Crystal, Symmetry, Case, Functional, Remark, Cell volume per atom [Å^3/atom], lab value
tetragonal AuB, P4/nmm, -, TM, -, 12.0, -
LaLuV2O8, I-4m2, -, MS0, -, 14.0, -
tetragonal ordered IrGa₀.₇₅Al₀.₂₅, P4/mmm, -, r2SCAN, -, 13.8, -
TaNb2CN2, Amm2, -, PBEsol, -, 10.8, -
Pt5Rh, P4/mmm, -, PET-OMat-S (machine-learned potential), -, 15.4, -
orthorhombic ordered PdIn₀.₅Ga₀.₅, Cmmm, -, PBEsol, -, 15.8, -
tetragonal Mo₈Pd, I4/mmm, -, r2SCAN+SOC, -, 15.7, -
tetragonal Ag₂CaO₄, I4₁/a, -, PBEsol, -, 12.5, -
cubic Al₂LiPt, Fm3̄m, -, r2SCAN, -, 13.8, volume 13.44 Å³/atom (diffraction)
TaPd2, Cmcm, -, HSE06, doubtful, 15.7, TaPd2 (Immm): volume 15.36 Å³/atom (diffraction)
CsTaO3, Pm-3m, -, PBEsol, -, 13.8, -
tetragonal Ir₂ZnZr, P4/mmm, under biaxial strain of +1.5% in the (110) plane, r2SCAN+SOC, -, 15.8, -
trigonal ordered GaAs₀.₅Sb₀.₅, P3m1, under uniaxial strain of +1.2% in the [112̄0] direction, r2SCAN, -, 26.0, -
tetragonal ordered Mg₀.₂Cd₀.₈Te, I4̄m2, -, AM05, -, 35.0, -
BaAlSn, P-6m2, -, HSE06, -, 32.3, -
tetragonal Cs₂Na₂SeTe, P4mm, -, PBEsol, -, 35.9, -